Computed values

We ran the RPA on formation and cohesion (on r²SCAN's orbitals) on CuZn2AlTe4 (I-42m) and found that its formation energy by the RPA is -0.56 eV per atom and its cohesive energy by the RPA is 2.75 eV per atom.

When Na2Mg3Pb2 (R-3m, rhombohedral) is calculated with r²SCAN, the energy of formation is -0.19 eV/atom.

When MgAl2TeSe3 (Pnma) is calculated with r²SCAN+rVV10, the volume is 23.9 Å³/atom.

Experimentally, LiAsSe2 (Cc) has a volume of 21.74 Å³/atom (100 K, diffraction). We ran r²SCAN+rVV10 on LiAsSe2 (Pc) and found that its volume is 21.8 Å³/atom.

We ran r²SCAN+U on FeVO3 (R-3, rhombohedral) and found that its bulk modulus is 218 GPa.

When AgFeF5 (C2/c) is calculated with r²SCAN+U, the net moment is 0.00 μB/atom.

When ilmenite-type CuVO3 (R-3, rhombohedral) is calculated with r²SCAN+U, the energy of formation is -1.80 eV/atom.

When Fe3Co4Sb (P4/mmm, tetragonal) is calculated with r²SCAN, the largest atomic moment is 3.20 μB, the magnetisation is 1.90 T, the size of the spin polarisation at Fermi level is 22 % and the lead of parallel spins over the best other order is 159.4 meV per magnetic atom.

When diiridium phosphide (210) (Fm-3m, cubic) is calculated with r²SCAN, the surface energy is 2.14 J/m2.

When ZrW (Imma, orthorhombic) is calculated with r²SCAN, the energy of formation is 0.13 eV/atom.

When Nb2V4InSn (100) (Pmmn, orthorhombic) is calculated with r²SCAN, the work function is 4.51 eV.

We ran r²SCAN+rVV10 on Sc3InSe4 (C2/m) (no spin) and found that its density is 5.07 g/cm³, its cohesive energy is 4.98 eV/atom and its states at Fermi level is 0.342 per eV per atom.

When GaNb3N6 (Cm, monoclinic) is calculated with r²SCAN, the volume is 12.4 Å³/atom.

We ran derived from r²SCAN and from the RPA on formation and cohesion (on r²SCAN's orbitals) on SrNi2As2 (I4/mmm, tetragonal) and found that its disagreement between the RPA's formation energy and the functional's is 0.06 eV per atom.

We ran HSE06 on Li2CaMgAs2 (F-43m, cubic) and found that its energy of formation is -0.93 eV/atom.

When FePdF4 (C2/m, monoclinic) is calculated with r²SCAN+U, the energy of formation is -1.91 eV/atom.

When MnGeO4 (P4_2/m, tetragonal) is calculated with r²SCAN, the energy of formation is -1.91 eV/atom.

We ran r²SCAN on zinc thiogallate (101) (P-42m, tetragonal) and found that its ionization energy is 6.46 eV.

We ran r²SCAN on SnNbO3F (100) (P2_1/c, monoclinic) and found that its surface energy is 0.12 J/m2.

When Mg3IrO6 (R-3) is calculated with r²SCAN, the energy of formation is -2.07 eV/atom.

When Zr4MnSi (101) (P4/mcc, tetragonal) is calculated with r²SCAN, the work function is 3.51 eV.

We ran r²SCAN+rVV10 on Ti2VSiP5 (Pnma, orthorhombic) and found that its energy of formation is -0.80 eV/atom.

When CaTiVCoCu (Cmcm, orthorhombic) is calculated with r²SCAN, the net moment is 0.23 μB/atom.

When Al2NbVTe6 (P-1, triclinic) is calculated with r²SCAN+rVV10, the density is 5.67 g/cm³, the energy above competing phases is 25 meV/atom and the cohesive energy is 3.96 eV/atom.

We ran HSE06+D3 on V2MoO7 (P2_1, monoclinic) and found that its calculated band gap is 1.78 eV.

We ran r²SCAN+rVV10 on SnGeO4 (I41/a) and found that its density is 6.69 g/cm³, its energy above competing phases is 34 meV/atom and its cohesive energy is 5.05 eV/atom.

We ran r²SCAN on W19MoSi4 (P4/mmm) (along: 0 0 1) and found that its ideal tensile strength is 34.5 GPa and its tensile strain at the peak stress is 16 %.

We ran r²SCAN+rVV10 on SiTeS4 (P-1, triclinic) and found that its calculated least direct gap is 1.89 eV.

When SnO2 (P42/mnm) is measured, the volume is 11.92 Å³/atom (diffraction). When SnO2 (P-31m) is calculated with r²SCAN+U+rVV10, the volume is 11.8 Å³/atom.

We ran r²SCAN on Sr2Nb2O5 (I4/mmm, tetragonal) and found that its volume is 14.2 Å³/atom.

When Ca2Mg4NiS7 (R-3m, rhombohedral) is calculated with r²SCAN, the density is 2.94 g/cm³, the energy above competing phases is 65 meV/atom and the cohesive energy is 4.26 eV/atom.

When Ca3HfO5 (P-1, triclinic) is calculated with r²SCAN, the energy of formation is -3.40 eV/atom.